First-principles data

GGA-PBEsol run on ZrPdAuZn (space group F-43m) finished: atomic volume = 16.7 Å^3/atom
PET-OMat-S (machine-learned potential) run on TaPt (space group R-3m) finished: atomic volume = 16.7 Å^3/atom
vdW-DF3-opt2 run on In6Te3Se2S (space group P1) finished: atomic volume = 29.3 Å^3/atom
HSE run on BaSrPb2O6 (space group Imm2) finished: atomic volume = 15.1 Å^3/atom
rVV10 run on Pt3SeS5 (space group P3m1) finished: atomic volume = 19.6 Å^3/atom
GGA-PBEsol run on ordered Mg0.75Cd0.25O (space group Pmmm), +0.75% uniaxial strain along [100] finished: atomic volume = 10.5 Å^3/atom
PET-OMAD-S (machine-learned potential) run on ordered Mg0.25Zn0.75Se0.5Te0.5 (space group Amm2) finished: atomic volume = 26.2 Å^3/atom
DFT-LDA run on Tl2PtBr5Cl (space group I4mm) finished: atomic volume = 26.6 Å^3/atom
r²SCAN run on Mg5SSe4 (space group I4/mmm), -1.5% biaxial strain in the (001) plane finished: atomic volume = 19.5 Å^3/atom
r²SCAN run on ordered In2Sb0.5P0.5Bi (space group I-4) finished: atomic volume = 34.1 Å^3/atom
PET-OMat-S+D3(BJ) (machine-learned potential) run on Hf2ZrSnSe8 (space group P3m1) finished: atomic volume = 24.7 Å^3/atom
GFN1-xTB (tight binding) run on InB4N5 (space group Imm2) (remark: doubtful: it relaxed to a cell whose proportions differ from the given one's by over 8%) finished: atomic volume = 7.8 Å^3/atom
HSE run on In4GeSb2S (space group I-42m) finished: atomic volume = 31.4 Å^3/atom
AM05 run on rock-salt cadmium(II) sulfide finished: atomic volume = 19.9 Å^3/atom; vs experimental value: CdS (F-43m): volume 24.81 Å³/atom (diffraction)
MS2 run on ordered Mg0.5Zn0.5O (space group P-4m2), -3% biaxial strain in the (001) plane finished: atomic volume = 11.6 Å^3/atom
SevenNet-0 (machine-learned potential) run on rutile vanadium(IV) oxide finished: atomic volume = 10.4 Å^3/atom; vs experimental value: volume 9.77 Å³/atom (diffraction)